Calculated properties

barium copper telluride (Ba$_{2}$CuTe$_{3}$) [P-6] by PBE → volume per atom 49.3 Å³/atom
rutile GeO2 [P42/mnm] by PBE → volume per atom 9.9 Å³/atom; vs expt.: volume 9.21 Å³/atom (diffraction)